Computed values

Crystal & Space group & System & experiment & Functional & Remark & Volume [Å3/atom] \\
\hline
Al2SSe2 & Cc & - & - & r²SCAN & - & 24 \\
TiPd2 & I4/mmm & +1% strain applied along the [100] axis & - & HSE06 & - & 15 \\
Y3Co2Ga & P4/mmm & - & - & r²SCAN & - & 21 \\
MgCuPtZn3 & Amm2 & - & - & SevenNet-l3i5 (machine-learned potential) & - & 16 \\
CdI2-type HfS2 & - & ε_biax = +1.5% in the (0001) plane & - & r2SCAN+rVV10 & - & 23 \\
CaAg2 & Imma & ε_biax = +3% in the (010) plane & unstrained CaAg2 (Imma): volume = 23.05 Å³/atom (diffraction) & r²SCAN & - & 24 \\
CrAgTe4 & P2/m & - & - & PBEsol & not the ground state & 26 \\
Mg3Zn4S7 & R3m & - & - & r²SCAN & - & 21 \\
Sc2Au2CuAg & I4/mmm & - & - & optB86b-vdW & - & 17 \\
SnS & P3m1 & - & SnS (Pnma): volume = 24.31 Å³/atom (diffraction) & r2SCAN+rVV10 & - & 28 \\
Ag4Pd4Ge & I4/mmm & - & - & HISS & - & 16 \\
CdZn3Te2Se2 & Pmm2 & - & - & r²SCAN & - & 27 \\
Ba2PoTe & P4/mmm & - & - & LDA+SOC & - & 42 \\
Lu2WO6 & I-42m & - & Lu2WO6 (P2/c): volume = 11.96 Å³/atom (300 K, diffraction) & r²SCAN & - & 14 \\
Zr4Ta4AgAu3 & I4mm & - & - & PBEsol & - & 19 \\
Ge9Si & R3m & - & - & GFN1-xTB (tight binding) & - & 24 \\